Computed values

As measured, CrO3 (Ama2) has a = 5.743, b = 8.557, c = 4.789 Å (diffraction, on the paper's own axes). Calculations on CrO3 (Ama2) with PBE+D3(BJ) yield a lattice constant a of 5.749 Å, a lattice constant b of 8.478 Å and a lattice constant c of 4.782 Å.

With r2SCAN+D3(BJ), we obtain for substitutional vanadium on the tungsten site (next to 3 S and 3 Se) in trigonal ordered WS<sub>0.5</sub>Se<sub>1.5</sub> (P3m1) (1 of 8 replaced) a lattice constant a of 3.275 Å, a lattice constant c of 12.72 Å, a mean distance from the doped site to its 6 nearest neighbours of 2.426 Å and a change in volume per atom of -0.798 %.

Measurements on ZrC (Fm-3m) find a = 4.698 Å (face-centred cubic) and a density of 6.6 g/cm³ (cubic, 293 K). Calculations on rock-salt ZrC (Fm-3m) with GGA-PBEsol yield a lattice constant a of 4.668 Å, a density of 6.742 g/cm³, a mean distance to the nearest neighbour of 2.334 Å and a shortest distance between two atoms of 2.334 Å.

Calculations on orthorhombic CoMnP<sub>2</sub> (Pmn2<sub>1</sub>) with GGA-PBEsol yield a lattice constant a of 3.010 Å, a lattice constant b of 5.112 Å, a lattice constant c of 5.736 Å, a density of 6.615 g/cm³, a mean distance to the nearest neighbour of 2.213 Å and a shortest distance between two atoms of 2.206 Å.

Calculations on Pt3Au2Ag (Amm2) with GGA-PBEsol yield a lattice constant a of 4.762 Å, a lattice constant b of 2.772 Å and a lattice constant c of 14.43 Å.

Calculations on monoclinic HfZrS<sub>3</sub>Te (Cm) with r2SCAN+D3(BJ) yield a lattice constant a of 14.11 Å, a lattice constant b of 3.717 Å, a lattice constant c of 6.454 Å, a density of 5.433 g/cm³, a mean distance to the nearest neighbour of 2.598 Å and a β of the conventional cell of 117.0 °.

Calculations on Ge<sub>P</sub> (site 1 of 2) in tetragonal LaYP<sub>2</sub>O<sub>8</sub> (I-4m2) (dopant: Ge, 16.7%) with r²SCAN yield a lattice constant a of 7.097 Å, a lattice constant c of 6.243 Å, a mean distance from the doped site to its 4 nearest neighbours of 1.743 Å and a change in volume per atom of 2.017 %.

With GGA-PBEsol, we obtain for monoclinic LaTaO<sub>4</sub> (C2/c) a lattice constant a of 7.177 Å, a lattice constant b of 11.38 Å and a lattice constant c of 5.120 Å.